DFT results

tetragonal VPt (P4/mmm, no. 123), (100)-plane biaxial strain: +1.5%; r²SCAN; volume per atom: 14.3 Å3/atom; vs measured: unstrained VPt (P4/mmm): volume 14.08 Å³/atom (diffraction)
orthorhombic CdZn2S2Se (C222, no. 21); PET-OMat-S+D3(BJ) (machine-learned potential); volume per atom: 20.0 Å3/atom
Ge2Si (I-4m2); PBEsol; volume per atom: 21.8 Å3/atom
rhombohedral NbV2C2 (R-3m, no. 166); r²SCAN; volume per atom: 11.1 Å3/atom
Cu3Au-type Pt3Sn; r²SCAN; volume per atom: 16.3 Å3/atom; vs measured: volume 16.00 Å³/atom (diffraction)
tetragonal ordered Ga0.25Al0.75Sb (P-4m2, no. 115); PBEsol; volume per atom: 29.2 Å3/atom
monoclinic ZrW2S5Se (Cm, no. 8); rVV10; volume per atom: 20.7 Å3/atom
orthorhombic TaVNi6 (Cmmm, no. 65); PBEsol; volume per atom: 11.4 Å3/atom
hexagonal niobium diselenide (P63/mmc, no. 194); GFN1-xTB (tight binding); volume per atom: 17.3 Å3/atom; vs measured: NbSe2 (P-6m2): volume 21.56 Å³/atom (diffraction)
orthorhombic SrMgAuSiGe (C2221, no. 20); PBEsol; volume per atom: 20.6 Å3/atom
orthorhombic IrNiSi2 (Pmn21, no. 31); PET-OMat-S (machine-learned potential); volume per atom: 13.5 Å3/atom
cubic MgZrRu4 (F-43m, no. 216), (001)-plane biaxial strain: +2%; OFR2; volume per atom: 16.0 Å3/atom